Computed values

Ag4 Ba2 Ge3 In1 (P-4m2, no. 115), using the Ba2Ag4InSn3 cell parameters | DFT (PBEsol) | elastic constant C33: 53.97 GPa | elastic constant C44: 23.04 GPa | ν (Hill average): 0.265 | v_L (polycrystal): 2.994 km/s | transverse sound velocity v_t of the polycrystalline aggregate: 1.693 km/s | θ_D^el: 189.8 K
C1 Hf1 In1 Nb1 (P-3m1, no. 164) | DFT (PBEsol) | elastic constant C33: 272.9 GPa | elastic constant C44: 102.7 GPa | ν (Hill average): 0.224 | v_L (polycrystal): 5.412 km/s | transverse sound velocity v_t of the polycrystalline aggregate: 3.228 km/s | θ_D^el: 419.5 K
GaAl3N4 (R3m) | r2SCAN meta-GGA | elastic constant C33: 458.9 GPa | elastic constant C44: 109.3 GPa | ν (Hill average): 0.247 | H_V (empirical estimate): 19.16 GPa | v_L (polycrystal): 9.687 km/s | transverse sound velocity v_t of the polycrystalline aggregate: 5.616 km/s
As2 Ca1 Mg1 Rb2 (P-4m2, no. 115) | HSE06 hybrid DFT | elastic constant C33: 35.87 GPa | elastic constant C44: 10.20 GPa | ν (Hill average): 0.253 | v_L (polycrystal): 3.660 km/s | transverse sound velocity v_t of the polycrystalline aggregate: 2.104 km/s | θ_D^el: 219.5 K
tin dioxide (I-42d, no. 122) | DFT (PBEsol) | elastic constant C33: 13.07 GPa | elastic constant C44: 4.85 GPa | ν (Hill average): 0.311 | v_L (polycrystal): 2.355 km/s | transverse sound velocity v_t of the polycrystalline aggregate: 1.232 km/s | θ_D^el: 146.3 K; vs experiment: SnO2 (P42/mnm): Poisson's ratio = 0.29 (single crystal, Voigt-Reuss-Hill average of ultrasonic elastic constants), longitudinal speed of sound = 7.046 km/s (single crystal, Voigt-Reuss-Hill average of ultrasonic elastic constants), Debye temperature = 570 K; SnO2 (rutile, P42/mnm): transverse speed of sound = 3.84 km/s
Ag1 Au1 H6 Rb2 (I4/mmm, no. 139) | r2SCAN meta-GGA | elastic constant C33: 31.25 GPa | elastic constant C44: 12.75 GPa | ν (Hill average): 0.219 | v_L (polycrystal): 2.515 km/s | transverse sound velocity v_t of the polycrystalline aggregate: 1.509 km/s | θ_D^el: 196.8 K
Ag1 Se8 V6 (R-3, no. 148) | r2SCAN meta-GGA | elastic constant C33: 187.4 GPa | elastic constant C44: 14.30 GPa | ν (Hill average): 0.363 | v_L (polycrystal): 4.064 km/s | transverse sound velocity v_t of the polycrystalline aggregate: 1.885 km/s | θ_D^el: 236.0 K
ZnInSbSe (R3m) | DFT (PBEsol) | elastic constant C33: 89.56 GPa | elastic constant C44: 19.16 GPa | ν (Hill average): 0.315 | v_L (polycrystal): 3.663 km/s | transverse sound velocity v_t of the polycrystalline aggregate: 1.905 km/s | θ_D^el: 207.1 K
Cs2 F5 Hf1 K1 O1 (I4mm, no. 107) | DFT-LDA | elastic constant C33: 96.16 GPa | elastic constant C44: 15.61 GPa | ν (Hill average): 0.304 | v_L (polycrystal): 3.783 km/s | transverse sound velocity v_t of the polycrystalline aggregate: 2.007 km/s | θ_D^el: 254.0 K
greenockite (cadmium sulfide) | r2SCAN meta-GGA | elastic constant C33: 94.50 GPa | elastic constant C44: 14.63 GPa | ν (Hill average): 0.374 | v_L (polycrystal): 4.212 km/s | transverse sound velocity v_t of the polycrystalline aggregate: 1.888 km/s | θ_D^el: 215.5 K; vs experiment: C33 = 94.1 GPa (hexagonal, single crystal, 298 K), C44 = 15.04 GPa (hexagonal, single crystal, constant electric field), Poisson's ratio = 0.38 (hexagonal, polycrystal, 293 K), longitudinal speed of sound = 4.24 km/s (wurtzite), transverse speed of sound = 1800 m/s (hexagonal, point group 6mm, single crystal, shear mode), Debye temperature = 215 K (hexagonal)
Ag1 Au6 Pt1 (I4/mmm, no. 139), using the MgPtAu6 cell parameters | r2SCAN meta-GGA | elastic constant C33: 180.9 GPa | elastic constant C44: 29.43 GPa | ν (Hill average): 0.433 | v_L (polycrystal): 3.303 km/s | transverse sound velocity v_t of the polycrystalline aggregate: 1.134 km/s | θ_D^el: 149.0 K
Sc1 Ta1 Zn4 (P63mc, no. 186) | DFT (PBEsol) | elastic constant C33: 216.1 GPa | elastic constant C44: 64.76 GPa | ν (Hill average): 0.273 | v_L (polycrystal): 4.909 km/s | transverse sound velocity v_t of the polycrystalline aggregate: 2.742 km/s | θ_D^el: 367.1 K
boron trichloride (P63/m, no. 176), 8 GPa | r2SCAN+D3(BJ) | elastic constant C33: 79.64 GPa | elastic constant C44: 15.06 GPa | ν (Hill average): 0.293
Ca1 Co1 Ni1 Si2 (I-4m2, no. 119) | DFT (PBEsol) | elastic constant C33: 190.2 GPa | elastic constant C44: 86.35 GPa | ν (Hill average): 0.271 | v_L (polycrystal): 6.489 km/s | transverse sound velocity v_t of the polycrystalline aggregate: 3.639 km/s | θ_D^el: 492.9 K
In2 Ni3 Pd1 Zr2 (P-4m2, no. 115) | r2SCAN meta-GGA | elastic constant C33: 199.7 GPa | elastic constant C44: 65.92 GPa | ν (Hill average): 0.350 | v_L (polycrystal): 4.953 km/s | transverse sound velocity v_t of the polycrystalline aggregate: 2.380 km/s | θ_D^el: 315.8 K
TiMoTaSe6 (P3m1) | rVV10 | elastic constant C33: 50.89 GPa | elastic constant C44: 15.58 GPa | ν (Hill average): 0.244
Al3 S1 Se2 (P3m1, no. 156), using the Ga3Se2S cell parameters | rev-vdW-DF2 | elastic constant C33: 45.23 GPa | elastic constant C44: 12.64 GPa | ν (Hill average): 0.247
ordered Cd0.25Zn0.75Se (P-4m2, no. 115) | BLYP | elastic constant C33: 72.72 GPa | elastic constant C44: 24.83 GPa | ν (Hill average): 0.333 | v_L (polycrystal): 4.012 km/s | transverse sound velocity v_t of the polycrystalline aggregate: 2.006 km/s | θ_D^el: 226.4 K
Ca2Ni3 (P-3m1) | DFT (PBEsol) | elastic constant C33: 49.75 GPa | elastic constant C44: 8.65 GPa | ν (Hill average): 0.273
Ag1 Ba5 Zn4 (P4/mmm, no. 123) | HSE06 hybrid DFT | elastic constant C33: 31.90 GPa | elastic constant C44: 14.99 GPa | ν (Hill average): 0.237 | v_L (polycrystal): 2.746 km/s | transverse sound velocity v_t of the polycrystalline aggregate: 1.612 km/s | θ_D^el: 162.2 K
Au2 Ba1 (P6/mmm, no. 191) | SOGGA11 | elastic constant C33: 36.68 GPa | elastic constant C44: 17.34 GPa | ν (Hill average): 0.315 | v_L (polycrystal): 2.385 km/s | transverse sound velocity v_t of the polycrystalline aggregate: 1.238 km/s | θ_D^el: 133.8 K
Al1 Ba2 O1 Sr1 (P4/mmm, no. 123), using the Ba2SrInO cell parameters | DFT-LDA | elastic constant C33: 73.57 GPa | elastic constant C44: 27.36 GPa | ν (Hill average): 0.253 | v_L (polycrystal): 3.990 km/s | transverse sound velocity v_t of the polycrystalline aggregate: 2.294 km/s | θ_D^el: 246.5 K
Mg3Pt2In2 (R-3m) | DFT (PBEsol) | elastic constant C33: 147.3 GPa | elastic constant C44: 26.07 GPa | ν (Hill average): 0.370 | v_L (polycrystal): 3.895 km/s | transverse sound velocity v_t of the polycrystalline aggregate: 1.770 km/s | θ_D^el: 222.8 K
Co1 La1 Sb1 (I41md, no. 109) | r2SCAN meta-GGA | elastic constant C33: 134.9 GPa | elastic constant C44: 9.22 GPa | ν (Hill average): 0.401 | v_L (polycrystal): 3.951 km/s | transverse sound velocity v_t of the polycrystalline aggregate: 1.605 km/s | θ_D^el: 188.3 K
2H-InAgO2 | DFT (PBEsol) | elastic constant C33: 316.9 GPa | elastic constant C44: 11.49 GPa | ν (Hill average): 0.382
K2CdH4 (I4/mmm), on the lattice of K2MgH4 | DFT (PBEsol) | elastic constant C33: 50.19 GPa | elastic constant C44: 13.57 GPa | ν (Hill average): 0.265 | v_L (polycrystal): 4.271 km/s | transverse sound velocity v_t of the polycrystalline aggregate: 2.415 km/s | θ_D^el: 322.4 K
H1 S1 Sc1 (P-6m2, no. 187) | r2SCAN meta-GGA | elastic constant C33: 251.4 GPa | elastic constant C44: 81.80 GPa | ν (Hill average): 0.190 | v_L (polycrystal): 8.138 km/s | transverse sound velocity v_t of the polycrystalline aggregate: 5.035 km/s | θ_D^el: 712.1 K
strontium zinc oxide (P4/mmm, no. 123) | optB88-vdW | elastic constant C33: 164.5 GPa | elastic constant C44: 39.44 GPa | ν (Hill average): 0.265 | v_L (polycrystal): 5.776 km/s | transverse sound velocity v_t of the polycrystalline aggregate: 3.266 km/s | θ_D^el: 446.9 K
Ir4 Pd3 V1 (I4/mmm, no. 139), using the VIr4Ni3 cell parameters | r2SCAN meta-GGA | elastic constant C33: 674.0 GPa | elastic constant C44: 288.3 GPa | ν (Hill average): 0.316 | v_L (polycrystal): 6.385 km/s | transverse sound velocity v_t of the polycrystalline aggregate: 3.314 km/s | θ_D^el: 473.5 K
scheelite-type BaWO4 (I41/a), started as C2/c | DFT (PBEsol) (remark: doubtful: a label or description may not fit the structure that was computed) | elastic constant C33: 83.04 GPa | elastic constant C44: 26.76 GPa | relative total energy (I41/a phase taken as zero): 0.000 meV/atom
Al4 Co2 Ni1 Ru1 (P4/mmm, no. 123) | DFT (PBEsol) | elastic constant C33: 291.4 GPa | elastic constant C44: 137.1 GPa | largest single-site spin moment (m_max): 0.000 μ_B | ν (Hill average): 0.259 | v_L (polycrystal): 7.109 km/s | transverse sound velocity v_t of the polycrystalline aggregate: 4.054 km/s
Ca1 O6 Se1 Zr1 (P312, no. 149), using the CaZrTeO6 cell parameters | BEEF-vdW | elastic constant C33: 84.41 GPa | elastic constant C44: 25.47 GPa | ν (Hill average): 0.269 | v_L (polycrystal): 5.558 km/s | transverse sound velocity v_t of the polycrystalline aggregate: 3.124 km/s | θ_D^el: 426.3 K